Calculated properties

Ba$_{2}$La$_{2}$Ge$_{4}$O$_{13}$ in #15 was studied in r2SCAN meta-GGA, where its non-SOC r2SCAN band gap equals 4.52 eV. Ca$_{2}$HfZrN$_{4}$ in #10 was studied in r2SCAN meta-GGA, where its non-SOC r2SCAN band gap equals 0.83 eV. Within r2SCAN meta-GGA, C7H7CuINO2 in P21/c is found to have a non-SOC r2SCAN band gap of 1.03 eV. C$_{11}$H$_{9}$ClN$_{2}$O$_{4}$ in #2 was studied in r2SCAN meta-GGA, where its non-SOC r2SCAN band gap equals 1.43 eV. Within r2SCAN meta-GGA, KVTeO$_{6}$ in #163 is found to have a non-SOC r2SCAN band gap of 1.89 eV. MgMoO$_{4}$ in #15 was studied in r2SCAN meta-GGA, where its non-SOC r2SCAN band gap equals 3.37 eV. Experiment gives MgMoO4 (C2/m) a band gap of 4.97 eV (single crystal, optical absorption edge). Within r2SCAN meta-GGA, RbTl$_{5}$Br$_{6}$ in #12 is found to have a non-SOC r2SCAN band gap of 2.88 eV. Within r2SCAN meta-GGA, MgZn$_{2}$MoN$_{4}$ in #121 is found to have a non-SOC r2SCAN band gap of 2.02 eV. Within r2SCAN meta-GGA, rhombohedral In$_{2}$O$_{3}$ is found to have a non-SOC r2SCAN band gap of 1.80 eV. As measured, it has an optical gap of 3.7 eV (corundum (α)). RbPaWO6 in Imma was studied in r2SCAN meta-GGA, where its non-SOC r2SCAN band gap equals 2.36 eV. Within r2SCAN meta-GGA, Sc2InIO8 in Cmmm is found to have a non-SOC r2SCAN band gap of 2.29 eV. C$_{13}$H$_{21}$BrN$_{2}$O in #2 was studied in r2SCAN meta-GGA, where its non-SOC r2SCAN band gap equals 3.79 eV. Within r2SCAN meta-GGA, RbBiSeS in #160 is found to have a non-SOC r2SCAN band gap of 1.58 eV. RbTlO in #12 was studied in r2SCAN meta-GGA, where its non-SOC r2SCAN band gap equals 1.60 eV. Within r2SCAN meta-GGA, Na$_{2}$IrH$_{5}$ in #62 is found to have a non-SOC r2SCAN band gap of 3.05 eV. Within r2SCAN meta-GGA, C$_{14}$H$_{10}$O$_{6}$U in #12 is found to have a non-SOC r2SCAN band gap of 1.93 eV.